Formula  Symmetry  Case  Theory  Volume [Å³/atom]  expt.
Fe2Ni12GaGe  I4/mmm  -  PBEsol  10.8  -
Li₂TcF₆  P3̄m1, no. 164  -  WC  17.0  -
In₃Al₂P₃Sb₂  Imm2, no. 44  -  PET-OMat-S (machine-learned potential)  27.6  -
Pb3O4  P42/mbc  -1.2% uniaxial strain along [110]  PBEsol  18.4  unstrained Pb3O4 (P42/mbc): volume 18.20 Å³/atom (293 K, diffraction)
Rb₄NiMn₂O₆  C2/m, no. 12  -  PBE+U  19.9  -
LaIn₂BiSe₄  P2/m, no. 10  -  LAK  33.1  -
GaAl₂BP₄  Imm2, no. 44  -  PET-OMat-S (machine-learned potential)  18.6  -
Pd3Se  Cmcm  -  MACE-MPA-0 (machine-learned potential)  16.6  -
A15 V₃Si  -  -  r2SCAN  12.8  volume 13.24 Å³/atom (diffraction)
Ba₂UCuO₆  I4/m, no. 87  -  MACE-MPA-0 (machine-learned potential)  15.5  -
α-KrF₂  -  at 0.5 gigapascals  HSE06+D3  19.1  -
LaPd3B  Pm-3m  -  LDA+U  16.0  volume 15.13 Å³/atom (diffraction)